DFT results

- Co2FeO4 in Fd-3m: DFT-PBE crystal density 5.849 g/cm^3, average nearest-neighbour interatomic distance 1.939 Å, a 8.143 Å, average nearest-neighbor distance at the 6-coordinate Co site 1.940 Å [experimental value: a = 8.254 Å (spinel)]
- GePb6C7 in R3m: rev-vdW-DF2 crystal density 9.332 g/cm^3, average nearest-neighbour interatomic distance 2.039 Å, a 3.127 Å, c-axis lattice parameter 88.22 Å, average distance from the Pb site to the atoms in its nearest-neighbour shell 2.533 Å
- VAlS4 in I-4: DFT-PBEsol crystal density 2.573 g/cm^3, average nearest-neighbour interatomic distance 2.167 Å, a 5.250 Å, c-axis lattice parameter 9.655 Å, average nearest-neighbor distance at the 2-coordinate S site 2.207 Å
- MnNi in R-3m: DFT-PBE crystal density 8.765 g/cm^3, average nearest-neighbour interatomic distance 2.458 Å, a 2.458 Å, c-axis lattice parameter 12.34 Å, average nearest-neighbor distance at the 12-coordinate Mn site 2.479 Å
- YGaSc2N4 in Imm2: DFT-PBEsol crystal density 5.380 g/cm^3, average nearest-neighbour interatomic distance 2.136 Å, a 4.576 Å, unit cell dimension b 4.604 Å, c-axis lattice parameter 17.85 Å, average nearest-neighbor distance at the 6-coordinate Y site 2.321 Å
- Au5Ag6Sb3 in P3m1: DFT-PBEsol crystal density 12.57 g/cm^3, average nearest-neighbour interatomic distance 2.889 Å, a 3.022 Å, c-axis lattice parameter 33.34 Å, average nearest-neighbor distance at the 12-coordinate Sb site 3.064 Å
- CdGeSTe in R3m: DFT (r2SCAN) crystal density 5.625 g/cm^3, average nearest-neighbour interatomic distance 2.688 Å, a 4.107 Å, average nearest-neighbor distance at the 6-coordinate Ge site 2.974 Å
- 2H-CuAlO2 in P63/mmc: DFT-PBE crystal density 4.957 g/cm^3, average nearest-neighbour interatomic distance 1.895 Å, a 2.882 Å, c-axis lattice parameter 11.41 Å, average nearest-neighbor distance at the 6-coordinate Al site 1.925 Å [experimental value: a = 2.858, c = 11.293 Å (diffraction); CuAlO2 (delafossite, R-3m): density = 5.06 g/cm³]
- TiCrCO in Cm: DFT-PBEsol crystal density 5.689 g/cm^3, average nearest-neighbour interatomic distance 2.002 Å, a 5.152 Å, unit cell dimension b 2.862 Å, c-axis lattice parameter 5.592 Å, β (conventional cell) 115.1 degrees
- ordered Zn0.2Hg0.8S in I-4m2: DFT-PBEsol crystal density 7.111 g/cm^3, average nearest-neighbour interatomic distance 2.482 Å, a 4.060 Å, c-axis lattice parameter 29.13 Å, average nearest-neighbor distance at the 4-coordinate Zn site 2.358 Å
- SnCuO2 in P4mm: rev-vdW-DF2 crystal density 5.558 g/cm^3, average nearest-neighbour interatomic distance 2.025 Å, a 3.828 Å, c-axis lattice parameter 4.370 Å, average nearest-neighbor distance at the 4-coordinate Cu site 1.947 Å
- ZrSiN2O in Cm: DFT-PBE crystal density 3.714 g/cm^3, average nearest-neighbour interatomic distance 1.788 Å, a 5.546 Å, unit cell dimension b 9.906 Å, c-axis lattice parameter 5.392 Å, β (conventional cell) 99.65 degrees
- W2CsSe6 in Fd-3m: DFT-PBE crystal density 5.537 g/cm^3, average nearest-neighbour interatomic distance 2.684 Å, a 13.27 Å, average nearest-neighbor distance at the 2-coordinate Se site 2.508 Å
- FeRuTa2 in P4/mmm: DFT-PBEsol crystal density 14.57 g/cm^3, average nearest-neighbour interatomic distance 2.658 Å, a 3.070 Å, c-axis lattice parameter 6.275 Å, average nearest-neighbor distance at the 14-coordinate Ta site 2.856 Å
- zinc-blende silicon carbide, ε_biax = +1% in the (001) plane: DFT-PBE crystal density 3.115 g/cm^3, average nearest-neighbour interatomic distance 1.908 Å, minimum first-shell coordination distance d_min of Si 1.908 Å, longest Si bond length in the first coordination shell 1.908 Å, (001) out-of-plane strain -0.680 % [experimental value: unstrained SiC (β, cubic, F-43m): density = 3.21 g/cm³ (theoretical)]
- WTa3O8 in P2/m: DFT-PBEsol crystal density 10.26 g/cm^3, average nearest-neighbour interatomic distance 1.999 Å, a 4.954 Å, unit cell dimension b 2.811 Å, c-axis lattice parameter 9.932 Å, β (conventional cell) 90.20 degrees
- Sn3C9Si4 in P3m1: DFT-PBEsol crystal density 5.144 g/cm^3, average nearest-neighbour interatomic distance 1.851 Å, a 2.800 Å, c-axis lattice parameter 27.42 Å, average nearest-neighbor distance at the 4-coordinate C site 1.858 Å
- Pb3SnTi2O9 in Pmm2: DFT-PBEsol crystal density 8.369 g/cm^3, average nearest-neighbour interatomic distance 2.029 Å, a 3.957 Å, unit cell dimension b 11.79 Å, c-axis lattice parameter 4.167 Å, average nearest-neighbor distance at the 6-coordinate Sn site 2.052 Å
- niobium monocarbide in P3m1: DFT-PBEsol crystal density 6.373 g/cm^3, average nearest-neighbour interatomic distance 1.846 Å, a 3.222 Å, c-axis lattice parameter 9.120 Å, average distance from the Nb site to the atoms in its nearest-neighbour shell 2.105 Å [experimental value: NbC (NaCl type, Fm-3m): density = 7.76 g/cm³]
- H2CoO2 in C2/m: rVV10 crystal density 3.773 g/cm^3, average nearest-neighbour interatomic distance 1.202 Å, a 5.669 Å, unit cell dimension b 3.153 Å, c-axis lattice parameter 4.578 Å, β (conventional cell) 90.96 degrees [experimental value: H2CoO2 (β, C6 type, P-3m1): density = 3.81 g/cm³]
- AlBSb2 in P-6m2: PBE+D3(BJ) crystal density 5.278 g/cm^3, average nearest-neighbour interatomic distance 2.314 Å, a 3.759 Å, c-axis lattice parameter 28.93 Å, average nearest-neighbor distance at the 3-coordinate Sb site 2.467 Å
- B2 MgAu, +1.2% [001] uniaxial strain: DFT-PBE crystal density 10.18 g/cm^3, average nearest-neighbour interatomic distance 2.863 Å, minimum first-shell coordination distance d_min of Au 2.863 Å, longest Au bond length in the first coordination shell 2.863 Å, average Poisson strain -0.498 %
- Pb2CaSrSe6 in I-42m: DFT-PBEsol crystal density 5.584 g/cm^3, average nearest-neighbour interatomic distance 2.753 Å, a 7.208 Å, c-axis lattice parameter 11.63 Å, average nearest-neighbor distance at the 2-coordinate Se site 2.734 Å
- CdMgSSe in Pmm2: DFT-PBEsol crystal density 4.061 g/cm^3, average nearest-neighbour interatomic distance 2.505 Å, a 4.166 Å, unit cell dimension b 4.174 Å, c-axis lattice parameter 5.826 Å, average nearest-neighbor distance at the 4-coordinate Mg site 2.509 Å
- NiPt in Pm-3m, at 1.5 GPa: DFT-PBEsol crystal density 16.62 g/cm^3, average nearest-neighbour interatomic distance 2.544 Å, shortest distance between platinum and a neighbouring atom 2.544 Å
- TaSbSe5 in I4mm: DFT-PBEsol crystal density 3.700 g/cm^3, average nearest-neighbour interatomic distance 2.487 Å, a 6.501 Å, c-axis lattice parameter 14.81 Å, average nearest-neighbor distance at the 2-coordinate Se site 2.625 Å
- Hf3CaBa2O9 in P4/mmm: DFT-PBE crystal density 7.602 g/cm^3, average nearest-neighbour interatomic distance 2.243 Å, a 4.168 Å, c-axis lattice parameter 12.50 Å, average nearest-neighbor distance at the 6-coordinate Hf site 2.084 Å
- Nb2BiCsO7 in P4/mmm: DFT-PBEsol crystal density 6.274 g/cm^3, average nearest-neighbour interatomic distance 2.104 Å, a 3.873 Å, c-axis lattice parameter 11.29 Å, average nearest-neighbor distance at the 12-coordinate Bi site 2.692 Å
- VSnBa2O6 in P4/mmm: DFT-PBE crystal density 6.626 g/cm^3, average nearest-neighbour interatomic distance 2.173 Å, a 5.764 Å, c-axis lattice parameter 4.076 Å, average nearest-neighbor distance at the 6-coordinate Sn site 2.083 Å
- GaEu3 in Fm-3m: DFT-PBEsol crystal density 8.011 g/cm^3, average nearest-neighbour interatomic distance 3.283 Å, a 7.582 Å, average nearest-neighbor distance at the 8-coordinate Eu site 3.283 Å
- CuPt-type In0.5Ga0.5As: DFT-PBE crystal density 5.200 g/cm^3, average nearest-neighbour interatomic distance 2.539 Å, a 4.223 Å, c-axis lattice parameter 20.74 Å, shortest distance between gallium and a neighbouring atom 2.485 Å
- Na2H2SbCl in Pm, at 1 GPa: DFT-PBE crystal density 2.777 g/cm^3, average nearest-neighbour interatomic distance 2.175 Å, minimum first-shell coordination distance d_min of Na 2.390 Å, longest Na bond length in the first coordination shell 3.359 Å, relative change in volume ΔV/V0 -12.28 %